At the PET-OMat-S (machine-learned potential) level, rhombohedral CrRbSe2 (space group R-3m) shows an arithmetic mean of the Voigt and Reuss shear moduli of 26.07 GPa, a Young's modulus E in the Hill approximation of 65.23 GPa, a C11 of 85.88 GPa, a C12 of 25.60 GPa, a C13 of 23.26 GPa and a C33 of 77.68 GPa.
According to r²SCAN, monoclinic Al8Pt4RhIr (space group P2/m) has a density of states N(E) averaged over approximately E_F ± 0.4 eV of 0.143 states/eV per atom and a formation energy referenced to the R-3m phases of RhPt2Al4 and IrPt2Al4 of 0.395 meV atom⁻¹.
According to r²SCAN, a neutral Ga vacancy (site 1 of 4) in monoclinic ordered In0.5Ga0.5As0.875Sb0.125 (space group Pm) (32-atom cell, from the pure elements) (remark: doubtful) has an E_form of 2.67 eV.
At the MS1 level, hexagonal Ga2Ag3Ca (space group P6/mmm) shows a density of states N(E) averaged over approximately E_F ± 0.4 eV of 0.371 states/eV per atom.
According to PBEsol, rhombohedral AgIrLa2(11-20) (space group R-3m) (12.6 Å film) has an E_surf of 1.00 J m⁻².
According to MACE-MPA-0 (machine-learned potential), a neutral Hf-on-As antisite in Hf6CuAs2 (space group P31m) (27-atom cell, from the pure elements) has an E_form of 3.50 eV.
According to TASK, I at the S position (site 4 of 6) in a sheet of Sb3AsS6 (1 in 18) has a work function φ of 4.19 eV.
According to mBEEF, tetragonal Al2Ni(100) (space group I4/mmm) (4.0 Å film) has a theoretical bandgap of 0.00 eV.
According to HSE06, triclinic Pt4NiCo3 (space group P1) (remark: doubtful: it includes the strain energy of another functional's geometry) has a formation enthalpy of -0.36 eV per atom.
According to HSE06, the (100) surface of Cs2PtHgBr6 (space group I4/mmm) (15.6 Å film) has an ionization potential of 6.48 eV.
According to r²SCAN, orthorhombic InAg3(001) (space group Pmmn) (15.3 Å film) has a mean nearest-neighbor separation of 2.904 Å, a film thickness (nucleus to nucleus) of 13.53 Å and a minimum distance between any two atoms of 2.877 Å.
According to r²SCAN, a neutral Al vacancy in monoclinic AlInYN3 (space group P2_1) (36-atom cell, from the pure elements) has an E_form of 9.57 eV.
At the PET-OMAD-S (machine-learned potential) level, tetragonal Ga3ZnCa (space group I-4m2) (remark: without LO-TO splitting) shows a highest phonon wavenumber at q = 0 (without LO–TO splitting) of 241 1/cm.
According to r²SCAN+SOC, a neutral Au-on-Se antisite defect in monoclinic AuTeSe (space group P2/c) (24-atom cell) has a density of states N(E) averaged over approximately E_F ± 0.4 eV of 0.297 states/eV per atom.
According to PBEsol, Rh4PtGa5 (space group P4/mmm) has a K_0 of 206 GPa.
At the HSE06 level, vanadium at the Nb position (site 1 of 2) in NbS3-I (space group P-1) (1 in 8) shows a theoretical widest band gap in the vicinity of the Fermi level of 1.098 eV and a theoretical E_LUMO − E_HOMO of 1.098 eV. Experiment gives undoped NbS3 (P-1) a band gap of 1.0 eV (photoconduction edge).
At the r²SCAN+rVV10 level, tetragonal Zn4Ni2Y(100) (space group I4/mmm) (9.5 Å film) shows an E_surf of 1.60 J m⁻².
At the LDA level, tetragonal ordered CdS0.5Se0.5(110) (space group I4_1/amd) (5.9 Å film) shows a theoretical bandgap of 0.00 eV.
At the r²SCAN+SOC level, Ir at the Pt position in B20 AlPt (1 in 16) shows a density of states N(E) averaged over approximately E_F ± 0.4 eV of 0.266 states/eV per atom.
According to HSE06, the (100) surface of Li3NbO4 (space group I4/mmm) (4.1 Å film) has an ionization potential of 6.93 eV.
According to HSE06, monoclinic ordered In0.5Al0.5S(100) (space group C2) (20.0 Å film) has an electron affinity χ of 3.21 eV.
At the TM level, a neutral Sc vacancy (4-fold site) in tetragonal Sc5Se4 (space group I4/m) (27-atom cell) shows a density of states N(E) averaged over approximately E_F ± 0.4 eV of 0.810 states/eV per atom.
At the HSE06 level, a neutral O vacancy (site 3 of 3) in rhombohedral La4Sr3O9 (space group R3) (32-atom cell, from the pure elements) (remark: doubtful: it includes the strain energy of another functional's geometry) shows an E_form of 6.25 eV.
According to r²SCAN, a neutral native Te interstitial in tetragonal ordered Sr0.8Ca0.2Te (space group I4/mmm) (30-atom cell) has a largest atomic shift in the host crystal of 3.308 Å.
According to PBEsol, tetragonal Ga4Ti2Sc(101) (space group I4/mmm) (16.6 Å film) has a work function φ of 4.51 eV.
At the PBEsol level, a neutral Ge-on-Al antisite defect (next to 1 Al and 2 Ge) in orthorhombic SnAl2Sr3Ge (space group Imm2) (35-atom cell, from the pure elements) shows an E_form of -0.33 eV.
According to PET-OMat-S (machine-learned potential), Heusler AlAu2Sc(110) (9.2 Å film) has an E_surf of 1.05 J m⁻².
At the r²SCAN level, C at the O position (site 1 of 2) in Rh2O3(II)-type Fe2O3 (1 in 24) (remark: doubtful: the run may have ended in a false, metastable or unconverged electronic or spin state) shows a total spin magnetic moment of the cell of 50 μ_B.
According to r²SCAN, orthorhombic BiSnPt2 (space group Pmmn) has a unit-cell edge length a of 4.215 Å, a cell parameter along the b axis of 5.536 Å, a length of lattice vector c of 7.450 Å, a mass density of 13.72 g/cc, a mean nearest-neighbor separation of 2.758 Å and a minimum distance between any two atoms of 2.719 Å.
According to HSE06, the (110) surface of Ag2SiAs2 (space group I-42d) (9.6 Å film) has an ionization potential of 5.39 eV.
At the r²SCAN+rVV10 level, Ge at the Sb position (site 2 of 4) in rhombohedral ordered In0.6Al0.4P0.2Sb0.8 (space group R3m) (1 in 16) shows an energy of substitution of 0.69 eV.
According to PET-OMAD-S (machine-learned potential), Al at the Ge position in trigonal ordered Hf0.5Ti4.5Ge3 (space group P312) (1 in 12) has an energy of substitution of 1.35 eV.